Calculated properties

SbFeO₃ (space group #99) was studied in DFT (PBEsol) (remark: not the ground state; doubtful), where its mean nearest-neighbour (NN) spacing equals 1.963 Å.
MnCdTe₂ (space group #8) (+0.75% shear strain between [100] and [010]) was studied in DFT (PBEsol), where its total magnetic moment per atom equals 0.00 μB/atom.
AlB₇N₈ (space group #35) (-0.5% uniaxial strain along [100]) was studied in MACE-MPA-0+D3(BJ) (machine-learned potential) (remark: doubtful: it relaxed to a cell whose proportions differ from the given one's by over 8%), where its volume per atom equals 10.3 A^3/atom.
SnO2 (space group P6222) was studied in HSE06@PBE, where its calculated Eg^dir equals 3.753 eV. In the lab, SnO2 (rutile, P42/mnm) shows a band gap of 3.5 eV.
Within DFT (PBEsol), rhombohedral GeSe (space group R3m) (remark: without LO-TO splitting) is found to have a highest optical phonon frequency at Γ of 127 cm-1. Experiment gives GeSe (gamma, hexagonal layered, P63mc) a highest zone-centre phonon of 269 cm⁻¹ (Raman spectroscopy).
ZrSiC₂ (space group #160) was studied in DFT (PBE), where its formation energy equals 0.00 eV per atom.
Within PW91, Mn₃W₃B₄ (space group #38) (+3% uniaxial strain along [001]) is found to have a D(E) averaged from about 0.2 eV below to about 0.2 eV above EF of 0.496 states/eV per atom, an electron spin polarization in an energy window around EF of 8.45 % and a largest atomic spin magnetic moment of 2.321 μ_B.
Within PBEsol+D3, AlBN₂ (space group #115) (-2% biaxial strain in the (100) plane) is found to have a calculated band gap of 2.66 eV.